Computed values

HSEsol run on Sr3ZrTiRuO9 in P3m1 finished: largest spin moment on one atom = 1.151 μB
WC run on MgMnS2 in Cm (remark: not the ground state) finished: largest spin moment on one atom = 4.247 μB
DFT-PBEsol run on EuCd2As2 in P-3m1, (0001) surface, 21.3 Å thick film finished: largest spin moment on one atom = 6.768 μB
r2SCAN+rVV10 run on CdCl2-type cobalt dichloride, isolated sheet, 1-layer slab finished: largest spin moment on one atom = 2.626 μB
DFT-PBE run on Lu2MnS4 in Fd-3m finished: largest spin moment on one atom = 4.667 μB
DFT (LDA) run on MnSiSb2 in P3m1, (11-20) surface, 4.0 Å film finished: largest spin moment on one atom = 4.709 μB
DFT-PBE run on gallium monosulfide, neutral antisite sulfur on the gallium sublattice (S_Ga) in a sheet, 36-atom supercell finished: largest spin moment on one atom = 0.274 μB
DFT-r2SCAN run on Cd3Hg3Se2STe3 in Cm, neutral antisite tellurium on the mercury sublattice (Te_Hg) (site 2 of 2), 36-atom supercell finished: largest spin moment on one atom = 0.000 μB
SCAN run on ordered AlSe0.5S0.5 in P-6m2, neutral vacancy on the aluminum sublattice (V_Al) (next to 1 Al and 3 S), (0001) biaxial strain ε = +1.5% (indexed on the ordered crystal's axes), 32 atoms per cell finished: largest spin moment on one atom = 0.066 μB
DFT-PBEsol run on LiMnAs in P4/nmm, (100) surface, 5.7 Å thick film (remark: not the ground state) finished: largest spin moment on one atom = 2.774 μB
DFT-PBE run on 2H-barium manganese trioxide in P6_3/mmc, (11-20) surface, 11.5 Å thick film (remark: not the ground state) finished: largest spin moment on one atom = 2.359 μB
DFT (LDA) run on rhombohedral chromium(III) bromide, isolated sheet, 1-layer slab finished: largest spin moment on one atom = 2.986 μB
DFT-PBEsol run on ScSi2NbO8 in I-4m2, neutral antisite niobium on the silicon sublattice (Nb_Si) (site 2 of 2), 36-atom supercell finished: largest spin moment on one atom = 0.242 μB
PBE+rVV10L+U run on CrBr2Cl, isolated sheet finished: largest spin moment on one atom = 3.044 μB
DFT-HSE06 run on manganese(II) telluride in P-3m1 finished: largest spin moment on one atom = 4.347 μB; vs measured: MnTe (P63/mmc): ordered moment 4.35 μB (single crystal, for Mn, single-crystal neutron diffraction at 90 K)
DFT (LDA) run on CaGe, thin film exposing the (001) face, ≈8 Å thick, Ca → Gd substitution at the outermost Ca sites finished: largest spin moment on one atom = 6.876 μB